Calculated properties

Compound & Symmetry & System & Functional & Remark & Result & experiment \\
\hline
NO₂PbTa & P4mm & - & SevenNet-l3i5 (machine-learned potential) & - & cell volume per atom 14 A^3/atom & - \\
NiOZr₃ & Cmcm & - & PET-MAD-S 1.6 (machine-learned potential) & - & cell volume per atom 16 A^3/atom & - \\
B₃InNP₃ & Pm & at 3 GPa & SOGGA & - & near-Fermi-level density of states (DOS, window half-width ≈ 0.2 eV) 0.194 states/eV per atom & - \\
Pb₇Se₄SnTe₄ & Pm & -2.4% biaxial strain in the (010) plane & r2SCAN+rVV10 & - & cell volume per atom 30 A^3/atom & - \\
Bi₂O₅S & P1 & - & r2SCAN & - & heat of formation -1.4 eV/atom & - \\
AgAl₂LiSe₄ & I-4 & - & r2SCAN & - & incompressibility 48 GPa & - \\
HfIr₂Sc & P4₂/mmc & - & LDA & doubtful: the cells may differ in a second way, such as a distortion that only some of them made, so their differences needn't come from the stated change & near-Fermi-level density of states (DOS, window half-width ≈ 0.4 eV) 0.704 states/eV per atom & - \\
AlRhRuTi & F-43m & +2.4% biaxial strain in the (110) plane, other dimensions held & r2SCAN & - & calculated VBM–CBM gap 0.0 eV & - \\
Pb2TcO4 & I4/mmm & - & MACE-MPA-0 (machine-learned potential) & without LO-TO splitting & maximum zone-center phonon frequency (no LO-TO splitting) 530 cm⁻¹ & - \\
2H-CSi & - & started as wurtzite & HSE06 & doubtful: it includes the strain energy of another functional's geometry & heat of formation -0.3 eV/atom & CSi (F-43m): formation enthalpy -73.1 kJ/mol, or -0.379 eV per atom (give or take 0.033, at 298 K) \\
In₄S₄Si & Cc & - & mBEEF & doubtful: it includes the strain energy of another functional's geometry & heat of formation -0.4 eV/atom & - \\
Bi₂In₃P & P4/mmm & - & HSE06 & - & near-Fermi-level density of states (DOS, window half-width ≈ 0.2 eV) 0.421 states/eV per atom & - \\
Ge4SiC & P3m1 & -2% biaxial strain in the (0001) plane & r2SCAN & - & strain perpendicular to the (0001) plane 0.768 % & - \\
CIN & P4/nmm & on the lattice of CBrN & r2SCAN+rVV10 & - & CBM effective mass 1.29 m0 & - \\
BaO₃Sn & R-3m & - & r2SCAN & - & incompressibility 106 GPa & BaO3Sn (cubic perovskite, Pm-3m): bulk modulus 178 GPa (powder, high-pressure x-ray diffraction) \\
As₄HfPd₄Zr₂ & Pm & - & LDA & - & cell volume per atom 17 A^3/atom & - \\
As₂Ga₃P₂Sb & Cm & - & PBEsol & - & near-Fermi-level density of states (DOS, window half-width ≈ 0.2 eV) 0.076 states/eV per atom & - \\
Ti2CuAl3 & P63/mmc & +3.6% shear strain between [11-20] and [0001] & HSE06 & - & calculated VBM–CBM gap 0.0 eV & - \\
B₆CaCrV & Imm2 & +1.6% biaxial strain in the (001) plane, other dimensions held & PET-OMAD-S (machine-learned potential) & - & energy relative to the unstrained structure 6.627 meV/atom; mean in-plane normal stress in the tension-positive convention 6.936 GPa & - \\
Hf₃Si₂ & P4/mbm & - & LDA & - & near-Fermi-level density of states (DOS, window half-width ≈ 0.2 eV) 0.693 states/eV per atom & - \\
NW & P6₃mc & +1.6% biaxial strain in the (0001) plane, other dimensions held & PBEsol & - & near-Fermi-level density of states (DOS, window half-width ≈ 0.4 eV) 0.392 states/eV per atom; mean in-plane normal stress in the tension-positive convention 12.08 GPa & - \\
Cd₃Hg₂S₄Te & R3m & - & PET-OMat-S (machine-learned potential) & - & cell volume per atom 28 A^3/atom & - \\
VNb2Si2C5 & P3m1 & - & LDA & - & near-Fermi-level density of states (DOS, window half-width ≈ 0.2 eV) 0.519 states/eV per atom & - \\
rocksalt InN & Fm-3m & on the lattice of HfN & rev-vdW-DF2 & - & Poisson's ratio (Voigt–Reuss–Hill average) 0.292; speed of sound (longitudinal, polycrystalline) 7.248 km/s; polycrystalline transverse sound velocity 3.930 km/s; Debye temperature from elastic wave velocities 579.8 K & unstrained InN (wurtzite, P63mc): Debye temperature 660 K (calorimetric, calorimetry) \\
Hg2ZnSb2 & P3m1 & +1% biaxial strain in the (0001) plane & HSE06 & - & near-Fermi-level density of states (DOS, window half-width ≈ 0.2 eV) 0.316 states/eV per atom & - \\
orthorhombic OPb & - & at 0.5 GPa & r2SCAN+D3(BJ) & doubtful & directional harmonic mean hole mass ⟨1/mh*⟩⁻¹ 2.212 m0 & - \\
Al₄BaO₇ & C2/c & +3.6% uniaxial strain along [001] & WC & - & calculated VBM–CBM gap 3.9 eV & - \\
CrRbSe₄Sn & P1 & P1 order with 67% unlike pairs & LDA+U & - & maximum spin magnetic moment on a single atom 3.325 μB & - \\
HfLi₂N₆Zr₃ & Cm & at 4 GPa & HSE06 & - & maximum distance from N to its first-shell neighbors 2.377 angstrom; ΔV/V -2.777 % & - \\
ScGe2BiTe5 & P3m1 & - & rev-vdW-DF2 & doubtful & CBM effective mass 0.24 m0 & - \\
InMn₂NRu & P4/mmm & - & PBEsol & - & near-Fermi-level density of states (DOS, window half-width ≈ 0.2 eV) 0.806 states/eV per atom; spin polarization ratio near the Fermi energy -7.08 %; maximum spin magnetic moment on a single atom 1.578 μB; E_MAE (easy axis > 0) 0.071 meV/atom; magneto-crystalline anisotropy energy (MAE) per volume (positive values favour an easy axis) 0.952 MJ/m³; orbital contribution to the magnetic moment of the most magnetic element 0.020 μB & - \\
rock-salt LaN & Fm-3m & at 6 GPa & revPBE0 & doubtful: the result may have an error that comes from the set-up or the analysis & cell volume per atom 18 A^3/atom & LaN (Fm-3m) at ambient pressure: volume 18.50 Å³/atom (diffraction) \\